Benchmark for C9H10N2OS (P21)

Volume. Calculations give 9.8 Å³/atom with r2SCAN+rVV10. Measurements give 10.15 Å³/atom (100 K, diffraction).